tetragonal BaO3Ti, +0.8% axial strain in the [001] direction by SevenNet-l3i5 (machine-learned potential) -> atomic volume 14 Å³/atom; vs measured: unstrained BaO3Ti (P4mm): volume 12.86 Å³/atom (diffraction)
CoFeIr2Ti4 (R-3m, no. 166) by MACE-MPA-0 (machine-learned potential) -> atomic volume 14 Å³/atom
SiSn (Pm-3m, no. 221) by PET-MAD-S 1.6 (machine-learned potential) -> atomic volume 21 Å³/atom
Cd2Na (Fd-3m, no. 227) by SevenNet-l3i5 (machine-learned potential) -> atomic volume 26 Å³/atom